Computed values

GGA-PBEsol gives Ti2Ag (space group I4/mmm) a crystallographic density Dx of 6.794 g/cc, an average nearest-neighbor distance of 2.807 angstrom, a lattice constant a of 2.883 angstrom, a cell parameter along the c axis of 11.97 angstrom and a ⟨d⟩ from the Ag site to its 8 NNs of 2.889 angstrom. Measurements on it find a = 2.96, c = 11.85 Å (MoSi2 type (C11b), converted to the accepted unit cell).
GGA-PBEsol predicts that face-centered cubic platinum (+4.5% strain applied along the [110] axis) has a crystallographic density Dx of 21.41 g/cc, an average nearest-neighbor distance of 2.742 angstrom, a minimum first-shell distance around Pt of 2.742 angstrom, a first-shell Pt bond distance (max.) of 2.895 angstrom and a strain averaged over the two transverse directions of -1.870 %. Experiment gives unstrained Pt (cubic, Fm-3m) a density of 21450 kg/m³ (293 K).
r²SCAN predicts that NbTa2VC4 (space group P4/mmm) has a crystallographic density Dx of 10.73 g/cc, an average nearest-neighbor distance of 2.204 angstrom, a lattice constant a of 4.407 angstrom, a cell parameter along the c axis of 4.411 angstrom and a ⟨d⟩ from the Nb site to its 6 NNs of 2.204 angstrom.
GGA-PBEsol gives ilmenite-type magnesium metastannate (space group R-3, No. 148) a crystallographic density Dx of 5.592 g/cc, an average nearest-neighbor distance of 2.045 angstrom, a lattice constant a of 5.279 angstrom, a cell parameter along the c axis of 14.10 angstrom and a ⟨d⟩ from the Sn site to its 6 NNs of 2.090 angstrom. Experimentally, it has a = 5.25, c = 14.09 Å (ilmenite, X-ray diffraction).
r²SCAN predicts that LaGe2 (space group I4/mmm) has a crystallographic density Dx of 5.783 g/cc, an average nearest-neighbor distance of 2.546 angstrom, a lattice constant a of 4.426 angstrom, a cell parameter along the c axis of 8.331 angstrom and an average distance from the Ge site to its first coordination shell of 2.314 angstrom. In the lab, LaGe2 (α-ThSi2 type, I41/amd) shows a density of 7.059 g/cm³ (pycnometric).
GGA-PBEsol gives cubic rubidium telluride a crystallographic density Dx of 3.301 g/cc, an average nearest-neighbor distance of 3.654 angstrom, a lattice constant a of 8.438 angstrom and a ⟨d⟩ from the Te site to its 8 NNs of 3.654 angstrom. Experimentally, it has a = 8.49 Å (powder). Experimentally, Rb2Te (phase not stated) has a density of 3.62 g/cm³ (pycnometric).
GGA-PBEsol predicts that trigonal CdZnS2 (space group P3m1, No. 156) has a crystallographic density Dx of 4.572 g/cc, an average nearest-neighbor distance of 2.375 angstrom, a lattice constant a of 3.940 angstrom, a cell parameter along the c axis of 6.535 angstrom and a ⟨d⟩ from the S site to its 4 NNs of 2.429 angstrom.
GGA-PBEsol gives hexagonal VP2 (vanadium diphosphide) (space group P6/mmm, No. 191) a crystallographic density Dx of 4.969 g/cc, an average nearest-neighbor distance of 2.440 angstrom, a lattice constant a of 4.222 angstrom, a cell parameter along the c axis of 2.444 angstrom and a ⟨d⟩ from the P site to its 3 NNs of 2.438 angstrom. In experiments on VP2 (C2/m), the density is 4.557 g/cm³ (X-ray).
GGA-PBEsol predicts that SnSi7 (space group P-4m2) has a crystallographic density Dx of 3.029 g/cc, an average nearest-neighbor distance of 2.391 angstrom, a lattice constant a of 3.932 angstrom, a cell parameter along the c axis of 11.18 angstrom and a ⟨d⟩ from the Sn site to its 4 NNs of 2.539 angstrom.
GGA-PBEsol gives hexagonal Li2Sn (space group P6_3/mmc, No. 194) a crystallographic density Dx of 4.037 g/cc, an average nearest-neighbor distance of 2.759 angstrom, a lattice constant a of 4.706 angstrom, a cell parameter along the c axis of 5.688 angstrom and an average distance from the Li site to its first coordination shell of 2.989 angstrom.
r²SCAN predicts that cubic LaAl6 (space group Pm-3m, No. 221) has a crystallographic density Dx of 2.275 g/cc, an average nearest-neighbor distance of 2.679 angstrom, a lattice constant a of 6.033 angstrom and a ⟨d⟩ from the Al site to its 5 NNs of 2.540 angstrom.
GGA-PBEsol predicts that tetragonal BAlP2 (space group P-4m2, No. 115) has a crystallographic density Dx of 2.646 g/cc, an average nearest-neighbor distance of 2.137 angstrom, a lattice constant a of 3.476 angstrom, a cell parameter along the c axis of 10.36 angstrom and a ⟨d⟩ from the B site to its 4 NNs of 2.045 angstrom.
GGA-PBEsol gives cubic In4AsN3 (space group P-43m, No. 215) a crystallographic density Dx of 6.568 g/cc, an average nearest-neighbor distance of 2.251 angstrom, a lattice constant a of 5.262 angstrom, a mean separation ⟨d⟩ between arsenic and its 4 closest neighbors of 2.488 angstrom and a mean separation ⟨d⟩ between nitrogen and its 4 closest neighbors of 2.217 angstrom.
GGA-PBEsol gives cubic spinel zinc indate a crystallographic density Dx of 6.688 g/cc, an average nearest-neighbor distance of 2.068 angstrom, a lattice constant a of 8.934 angstrom and a ⟨d⟩ from the In site to its 6 NNs of 2.184 angstrom.
GGA-PBEsol predicts that HfIr3 (space group Pm-3m) (+2.4% biaxial strain in the (001) plane) has a crystallographic density Dx of 20.28 g/cc, an average nearest-neighbor distance of 2.776 angstrom, a minimum first-shell distance around Ir of 2.776 angstrom, a first-shell Ir bond distance (max.) of 2.841 angstrom and a lattice strain Δd/d0 of the (001) planes of -2.349 %.
GGA-PBEsol gives rock-salt lithium fluoride (+1% strain applied along the [001] axis) a crystallographic density Dx of 2.673 g/cc, an average nearest-neighbor distance of 1.996 angstrom, a minimum first-shell distance around F of 1.996 angstrom, a first-shell F bond distance (max.) of 2.022 angstrom and a strain averaged over the two transverse directions of -0.249 %. Measurements on unstrained LiF (Fm-3m) find a density of 2.6 g/cm³ (single crystal, 293 K).
GGA-PBEsol predicts that Heusler ScPd2Al (space group Fm-3m) has a crystallographic density Dx of 7.538 g/cc, an average nearest-neighbor distance of 2.731 angstrom, a lattice constant a of 6.307 angstrom and a ⟨d⟩ from the Al site to its 8 NNs of 2.731 angstrom.
GGA-PBEsol predicts that Ca3NSb (space group Pm-3m) (+1.6% uniaxial strain along [001]) has a crystallographic density Dx of 3.795 g/cc, an average nearest-neighbor distance of 2.603 angstrom, a minimum first-shell distance around Ca of 2.396 angstrom, a first-shell Ca bond distance (max.) of 2.440 angstrom and a strain averaged over the two transverse directions of -0.255 %.
GGA-PBEsol predicts that BN (space group F-43m) (+1.5% biaxial strain in the (001) plane) has a crystallographic density Dx of 3.432 g/cc, an average nearest-neighbor distance of 1.574 angstrom, a minimum first-shell distance around B of 1.574 angstrom, a first-shell B bond distance (max.) of 1.574 angstrom and a lattice strain Δd/d0 of the (001) planes of -0.695 %. As measured, unstrained BN (cubic (zincblende), F-43m) has a density of 3.5 g/cm³ (X-ray lattice constant).
GGA-PBEsol gives ScGaAl2N4 (space group R3m) a crystallographic density Dx of 5.007 g/cc, an average nearest-neighbor distance of 2.084 angstrom, a lattice constant a of 2.982 angstrom, a cell parameter along the c axis of 29.03 angstrom and a ⟨d⟩ from the Ga site to its 6 NNs of 2.110 angstrom.
GGA-PBEsol predicts that ZrTiGe2 (space group R-3m) has a crystallographic density Dx of 6.454 g/cc, an average nearest-neighbor distance of 2.607 angstrom, a lattice constant a of 3.777 angstrom, a cell parameter along the c axis of 17.76 angstrom and a ⟨d⟩ from the Ti site to its 6 NNs of 2.576 angstrom.
r²SCAN gives zinc-blende SnGe ((001)-plane biaxial strain: -0.8%) a crystallographic density Dx of 5.577 g/cc, an average nearest-neighbor distance of 2.645 angstrom, a minimum first-shell distance around Sn of 2.645 angstrom, a first-shell Sn bond distance (max.) of 2.645 angstrom and a lattice strain Δd/d0 of the (001) planes of 0.669 %.
GGA-PBEsol gives fluorite-type lanthanum dihydride (space group Fm-3m, No. 225) ((001)-plane biaxial strain: +2%) a crystallographic density Dx of 5.263 g/cc, an average nearest-neighbor distance of 2.436 angstrom, a minimum first-shell distance around La of 2.436 angstrom, a first-shell La bond distance (max.) of 2.436 angstrom and a lattice strain Δd/d0 of the (001) planes of -2.418 %. When unstrained LaH2 (fcc, Fm-3m) is measured, the density is 5.14 g/cm³.
GGA-PBEsol predicts that α-calcium fluoride has a crystallographic density Dx of 3.245 g/cc, an average nearest-neighbor distance of 2.350 angstrom, a lattice constant a of 5.427 angstrom and a ⟨d⟩ from the Ca site to its 8 NNs of 2.350 angstrom. When it is measured, the density is 3.18 g/cm³ (natural) and a = 5.463 Å (fluorite type).